{"formula": "BiSb3Te6", "case": "ultrathin sheet", "xc": "HSE06@PBE", "computed minimum vertical band gap [eV]": 1.270}
{"formula": "AlInO3", "sg": "No. 160", "xc": "DFT-PBEsol", "arithmetic mean of the Voigt and Reuss shear moduli [GPa]": 88.55, "E_Hill [GPa]": 231.0, "C11 [GPa]": 303.0, "C12 [GPa]": 156.5, "C13 [GPa]": 132.0}
{"formula": "AgAuNi4Sn2", "sg": "No. 160", "xc": "DFT-PBEsol", "D_calc [g/cm3]": 11.14, "average nearest-neighbor distance [angstrom]": 2.644, "lattice parameter a [angstrom]": 4.340, "length of lattice vector c [angstrom]": 21.29, "average of the 8 shortest interatomic distances from the Au site [angstrom]": 2.659}
{"formula": "In5GaPAs5", "sg": "P3m1", "xc": "HSEsol", "computed energy gap [eV]": 0.25}
{"formula": "SZn", "sg": "No. 156", "case": "(0001) plane strained biaxially by -2%", "xc": "PET-OMAD-S+D3(BJ) (machine-learned potential)", "mean atomic volume [Å3/atom]": 18.2, "experimental value": "unstrained SZn (10-layer polytype, P63mc): volume 19.76 Å³/atom (diffraction)"}
{"formula": "rock-salt LiBr", "sg": "Fm-3m", "case": "at 10 GPa", "xc": "hybrid DFT (HSE06)", "computed energy gap [eV]": 6.88, "experimental value": "LiBr (NaCl structure, Fm-3m) at ambient pressure: band gap 7.6 eV"}
{"formula": "Ni2PtRuSi4", "sg": "No. 6", "xc": "SevenNet-l3i5 (machine-learned potential)", "remark": "without LO-TO splitting", "highest-frequency Γ mode without LO–TO splitting [1/cm]": 392}
{"formula": "S5SeZn6", "sg": "No. 156", "case": "-3% biaxial strain parallel to (0001), zero out-of-plane strain", "xc": "DFT-PBEsol", "computed energy gap [eV]": 1.65}
{"formula": "fluorite-type BaCl2", "case": "+1.5% strain along [001], no Poisson relaxation", "xc": "DFT (r2SCAN)", "me* [m_e]": 0.41}
{"formula": "CdN2Si", "sg": "No. 160", "xc": "DFT (LDA)", "ΔEf [eV/atom]": -0.56}
{"formula": "MgO3Si", "sg": "No. 161", "case": "under uniaxial strain of -0.8% in the [1-100] direction", "xc": "DFT-PBEsol", "average Poisson strain [%]": 0.205}
{"formula": "Y3Si6N11", "sg": "P4bm", "xc": "DFT-PBEsol", "computed energy gap [eV]": 3.02}